How well do first-principles methods describe sellaite (MgF2)?

Debye temperature. Calculations give 624 K with r2SCAN meta-GGA, 601.6 K with GAM, 614 K with r²SCAN, from the elastic constants, 604.9 K with DFT (PBEsol), 619.1 K with HSE06 hybrid DFT and 618.6 K with PBE0. In the lab it is 626 K (single crystal, 173 K, from elastic constants), 535 K (tetragonal, single crystal) and 602 K (rutile, from elastic constants).

Formation energy. Calculations give -3.545 eV/atom with AM05, -3.555 eV/atom with PBE+D3(BJ), -3.835 eV/atom with r2SCAN meta-GGA, -3.691 eV/atom with HSE06 hybrid DFT, -3.781 eV/atom with DFT-LDA, -3.536 eV/atom with DFT (PBEsol), -3.858 eV/atom with r²SCAN+D3, -3.562 eV/atom with PBE+D3, -3.549 eV/atom with DFT (PBE), -3.509 eV/atom with revTPSS, -3.701 eV/atom with PBE0, -3.887 eV/atom with B3LYP, -3.844 eV/atom with PET-OMATPES (a learned potential that was trained on r²SCAN), at its own relaxed structure and not DFT's and -3.418 eV/atom with revPBE+D3(BJ). Measurements give -268.4 kcal/mol, or -3.88 eV/atom (formation enthalpy, single crystal, 298.15 K, reaction calorimetry), -1102 kJ/mol, or -3.807 eV/atom (formation enthalpy, sellaite, 298 K), -1124 kJ/mol, or -3.883 eV/atom (formation enthalpy, 298 K, fluorine bomb calorimetry) and -1124.2 kJ/mol, or -3.8839 eV/atom (formation enthalpy, 298 K).

Grüneisen parameter at 300 K. Calculations give 0.935 with r2SCAN meta-GGA, 1.04 with first-order quasi-harmonic phonons in HSE06 (with r²SCAN's k-mesh correction) and 0.948 with DFT (PBEsol). In the lab it is 1.211 (rutile, 293 K, using Hill average bulk modulus, pulse ultrasonic), 1.21 (298 K) and 1.22.